{"formula": "GeSi3C3Sn", "sg": "P3m1, No. 156", "case": "uniaxial [11-20] strain of +1.6%", "xc": "PET-OMat-S (machine-learned potential)", "cell volume per atom [Å^3/atom]": 14.3}
{"formula": "ordered In0.5Al0.5As0.25Sb0.75", "sg": "Pmm2, No. 25", "xc": "HSE", "calculated band gap [eV]": 0.99}
{"formula": "K2SnCl6 (potassium hexachlorostannate)", "sg": "Fm-3m, No. 225", "case": "under 1 GPa pressure", "xc": "GGA-PBEsol", "cell volume per atom [Å^3/atom]": 25.7, "expt.": "K2SnCl6 (Fm-3m) at ambient pressure: volume 27.64 Å³/atom (diffraction)"}
{"formula": "PbFCl", "sg": "F-43m, No. 216", "xc": "AM05", "calculated band gap [eV]": 3.79, "expt.": "PbFCl (P4/nmm): optical gap 4.59 eV (single crystal, transmission edge)"}
{"formula": "NiTi2S2Se2", "sg": "Cm, No. 8", "xc": "PET-OMat-S (machine-learned potential)", "remark": "without LO-TO splitting", "ω_max(Γ) [cm⁻¹]": 348}
{"formula": "CdSnTe2", "sg": "P4mm", "xc": "GGA-PBEsol", "DOS within ~0.2 eV of EF [states/eV per atom]": 0.394}
{"formula": "CsCl-type cesium iodide", "xc": "LDA", "calculated smallest direct gap [eV]": 3.831, "expt.": "band gap 6.2 eV"}
{"formula": "ordered Hf1.5Zr1.5AlN", "sg": "Amm2, No. 38", "case": "+3.6% biaxial strain parallel to (100)", "xc": "GGA-PBE", "DOS within ~0.2 eV of EF [states/eV per atom]": 0.533}
{"formula": "CoNiSi4", "sg": "P4/nmm", "xc": "PET-OMat-S (machine-learned potential)", "cell volume per atom [Å^3/atom]": 13.0}
{"formula": "Pd (palladium)", "xc": "GGA-PBE", "DOS within ~0.2 eV of EF [states/eV per atom]": 2.227, "average Fermi velocity [10⁵ m/s]": 2.758, "GH [GPa]": 42.74, "Hill Young's modulus EH [GPa]": 118.2, "elastic stiffness constant C11 [GPa]": 200.3, "elastic stiffness constant C12 [GPa]": 152.5, "expt.": "shear modulus 48.1 GPa (293 K), Young's modulus 121 GPa (fcc, 293 K, dynamic), C11 234.1 GPa (fcc, 0 K), C12 176 GPa (fcc, 298 K)"}
{"formula": "LuAlO3 (LuAP)", "sg": "R3m, No. 160", "xc": "HSE", "calculated smallest direct gap [eV]": 5.394}
{"formula": "CoCu", "sg": "R-3m, No. 166", "case": "under 10 GPa pressure", "xc": "MACE-MPA-0 (machine-learned potential)", "cell volume per atom [Å^3/atom]": 10.9}
{"formula": "Ga2Al2GeO8", "sg": "C2/m, No. 12", "case": "[010] axis strained by +1%, remaining dimensions unchanged", "xc": "PET-MAD-S 1.6 (machine-learned potential)", "strain energy [meV per atom]": 1.214, "longitudinal stress in uniaxial tension (+) or compression (−) [GPa]": 3.796}
{"formula": "Fe3O4 (iron(II,III) oxide)", "sg": "F-43m, No. 216", "xc": "GGA-PBEsol", "K0 [GPa]": 145, "expt.": "Fe3O4 (spinel, Fd-3m): bulk modulus 184 GPa (powder, 298 K, isothermal, 3rd-order Birch-Murnaghan fit, K' free, high-pressure X-ray diffraction)"}
{"formula": "ordered W0.5Mo0.5S0.75Te1.25", "sg": "Pm, No. 6", "xc": "HSE06@PBE", "calculated smallest direct gap [eV]": 1.338}
{"formula": "Ba3WSe6", "sg": "Fm-3m, No. 225", "xc": "GGA-PBE", "DOS within ~0.2 eV of EF [states/eV per atom]": 0.422}